DFT results

crystal; symmetry; case; functional; remark; result; experimental value
ZnTiCS; R3m, No. 160; -; SevenNet-l3i5 (machine-learned potential); -; cell volume per atom 17.5 Å^3/atom; -
ZrTaSiGe; Pmm2, No. 25; -; LAK; doubtful: it includes the strain energy of another functional's geometry; formation energy from the elements -0.23 eV per atom; -
TiMoS5; Pm, No. 6; -; DFT (PBEsol); doubtful: it includes the strain energy of another functional's geometry; formation energy from the elements -0.50 eV per atom; -
Zn4Sn2SiGeO12; R3, No. 146; under an applied pressure of 10 GPa; DFT (PBE); -; conduction-band effective mass 0.23 m_e; -
L21 Ni2ZnGe; -; under an applied pressure of 3 GPa; DFT (PBE); -; "near-Fermi-level density of states (DOS, window half-width ≈ 0.2 eV) 0.502 states/eV per atom; mean Fermi velocity ⟨vF⟩ 6.092 10⁵ m/s"; -
MoNbCN; Pm, No. 6; in the unit cell of TaNbCN; DFT (PBEsol); -; near-Fermi-level density of states (DOS, window half-width ≈ 0.2 eV) 0.459 states/eV per atom; -
Al4C2Ge; R3m, No. 160; under an applied pressure of 9 GPa; DFT (PBE); -; cell volume per atom 13.4 Å^3/atom; -
rock-salt BaSe; Fm-3m; +1.2% uniaxial strain along [111]; DFT (PBEsol); -; "lattice parameter a 6.558 angstrom; density 5.095 g cm⁻³; mean nearest-neighbour distance 3.279 angstrom; shortest Ba–neighbor distance in the first coordination shell 3.279 angstrom; maximum distance from Ba to its first-shell neighbors 3.279 angstrom; average lateral strain -0.391 %"; unstrained BaSe (cubic, Fm-3m): a = 6.633 Å, density 5.02 g/cm³ (298 K)
Bi2InSbS6; -; isolated sheet; PBEsol+D3(BJ); doubtful; electron affinity 5.20 eV; -
TaMo; Cmmm; -; DFT (PBEsol); -; bulk elastic modulus 243 GPa; -
Hg3ZnSSe3; R3m, No. 160; -; revTPSS; doubtful: it includes the strain energy of another functional's geometry; formation energy from the elements -0.25 eV per atom; -
La2SnO4; I4/mmm, No. 139; -; DFT (PBE); -; formation energy from the elements -2.27 eV per atom; -
tetragonal ZrO2; -; under an applied pressure of 7.5 GPa; rigid-ion Morse (force field); doubtful: this method may have relaxed the cell to another structure than the given one; cell volume per atom 10.8 Å^3/atom; ZrO2 (P42/nmc) at ambient pressure: volume 11.13 Å³/atom (diffraction)
MgZn2HgSe4; Pmm2, No. 25; (001) in-plane biaxial strain of +1%; DFT (PBE); -; cell volume per atom 26.3 Å^3/atom; -
Mn2SeTe; P-6m2; -; optB88-vdW; -; net magnetic moment μ 0.00 μB/atom; -
CaPd2Si2; I4/mmm, No. 139; -; PW91; -; near-Fermi-level density of states (DOS, window half-width ≈ 0.2 eV) 0.516 states/eV per atom; -